PBEsol gives Pb6ZnSe7 [R-3m, No. 166] (+2.4% uniaxial deformation along [0001]) a volume of 26.9 Å³ per atom.
PBE+U gives Sr3V2ReO9 [C2, No. 5] a volume of 12.6 Å³ per atom.
AM05 gives CoNi3SiGe3 [Pm, No. 6] a volume of 12.7 Å³ per atom.
GFN1-xTB (tight binding) gives Mo3ReS8 [Imm2, No. 44] (+1.2% uniaxial deformation along [100]) (remark: doubtful: it relaxed to a cell whose proportions differ from the given one's by over 8%) a volume of 17.8 Å³ per atom.
RPBE predicts that ordered Zr0.5Ti0.5H [Pmmm, No. 47] (+2% uniaxial deformation along [010]) has a volume of 11.9 Å³ per atom.
PBEsol gives Hf2ZrNbO8 [P-4m2] (-1.2% biaxial strain in the (001) plane) a volume of 10.5 Å³ per atom.
rev-vdW-DF2 gives WSnS2Se2 [P3m1, No. 156] a volume of 21.5 Å³ per atom.
Stillinger-Weber (force field) predicts that ordered Cd0.5Hg0.5S0.5Se0.5 [Pmm2, No. 25] has a volume of 26.4 Å³ per atom.
GFN1-xTB (tight binding) gives Sn2Ge5Si5 [P3m1, No. 156] a volume of 24.7 Å³ per atom.
revPBE+D3(BJ) gives InAlS3 [Cm] (-3% uniaxial strain along [010]) a volume of 19.5 Å³ per atom.
PBEsol gives SnSi3Ge4 [P3m1] (+0.5% biaxial strain in the (11-20) plane) a volume of 23.2 Å³ per atom.
r²SCAN+D3(BJ)-ATM predicts that GdZnTl [P6_3/mmc, No. 194] has a volume of 22.9 Å³ per atom.
PBEsol predicts that Pt2Si [P63/mmc] (at 16 GPa) has a volume of 13.5 Å³ per atom. Experimentally, Pt2Si (I4/mmm) at ambient pressure has a volume of 15.49 Å³/atom (diffraction).
PET-OMAD-S (machine-learned potential) predicts that Sr3HfTiO7 [I4mm, No. 107] (-1% (110) biaxial strain) has a volume of 13.5 Å³ per atom.
r²SCAN+rVV10 gives MoAs2 [I4/mmm, No. 139] a volume of 16.0 Å³ per atom. Experimentally, MoAs2 (C2) has a volume of 16.77 Å³/atom (diffraction).
PBEsol gives SrCaPI [Pmm2, No. 25] (at a pressure of 1.5 GPa) a volume of 39.0 Å³ per atom.